| Compound | Symmetry | Case | Theory | Result | measured |
|---|---|---|---|---|---|
| ordered In0.5Ga0.5P | No. 156 | +1.6% equibiaxial strain in (0001) | MACE-MPA-0 (machine-learned potential) | energy relative to the unstrained cell 5.185 meV/atom; mean in-plane stress, positive in tension 2.125 GPa | - |
| Sc4Al3N7 | R-3m | R-3m order with 14% unlike pairs | r2SCAN | volume 10.1 Å³/atom | - |
| ordered In0.5Ga0.25Al0.25As | No. 160 | - | SevenNet-l3i5 (machine-learned potential) | volume 26.7 Å³/atom | - |
| NiAs-type PtSb | No. 194 | - | MACE-MPA-0 (machine-learned potential) | volume 21.5 Å³/atom | volume = 20.20 Å³/atom (diffraction) |